{"compound": "K4PdPtS4", "space_group": "Cm", "method": "HSE06", "theoretical band gap [eV]": 2.04}
{"compound": "GaAl2As3", "space_group": "I-4m2", "system": "at 2 GPa", "method": "evGW0@r²SCAN", "theoretical band gap [eV]": 1.64}
{"compound": "Sr2AuBiO6", "space_group": "C2/m", "method": "optB86b-vdW", "theoretical band gap [eV]": 1.47}
{"compound": "Y3ZnNiCuAl3", "space_group": "P-6", "method": "WC", "theoretical band gap [eV]": 0.00}
{"compound": "KCu3Se2", "space_group": "P-3m1", "method": "mBJ", "theoretical band gap [eV]": 1.87}
{"compound": "SbNbO4", "space_group": "Cmc21", "system": "+1.6% biaxial strain in the (001) plane", "expt.": "unstrained SbNbO4 (Pna21): band gap 3.1 eV (powder, diffuse reflectance)", "method": "r²SCAN+SOC", "theoretical band gap [eV]": 2.47}
{"compound": "Ti2Co", "space_group": "I4/mmm", "system": "at 8 GPa", "expt.": "Ti2Co (Fd-3m) at ambient pressure: band gap 0 eV (a metal, no gap)", "method": "PBEsol", "theoretical band gap [eV]": 0.00}
{"compound": "ottemannite Sn2S3", "space_group": "Pnma", "expt.": "band gap 1.1 eV (single crystal, XPS and inverse photoemission)", "method": "HSE06", "theoretical band gap [eV]": 1.24}
{"compound": "ZnMoPt6", "space_group": "P4/mmm", "method": "HSE06", "theoretical band gap [eV]": 0.00}
{"compound": "YAuLi", "space_group": "Cm", "method": "HISS", "theoretical band gap [eV]": 0.00}
{"compound": "Sc3Al2N5", "space_group": "R-3m", "system": "+3% biaxial strain in the (0001) plane", "method": "GW (G0W0@r²SCAN)", "theoretical band gap [eV]": 1.65}
{"compound": "Ra4BiP3H4", "space_group": "R3m", "method": "r2SCAN", "theoretical band gap [eV]": 0.91}
{"compound": "RbSrTlCl6", "space_group": "P312", "system": "on the lattice of CsSrTlCl6", "method": "HSE06", "theoretical band gap [eV]": 3.81}
{"compound": "Ag3VTe4", "space_group": "P-43m", "method": "PBEsol+DMFT", "theoretical band gap [eV]": 0.26}
{"compound": "Al4TeSeS2", "space_group": "R3m", "system": "at 4 GPa", "method": "evGW0@PBEsol", "theoretical band gap [eV]": 0.90}
{"compound": "α-rhombohedral boron", "system": "+1.5% uniaxial strain along [11-20]", "expt.": "unstrained B (phase not stated): band gap 1.5 eV (300 K)", "method": "r²SCAN0", "theoretical band gap [eV]": 2.85}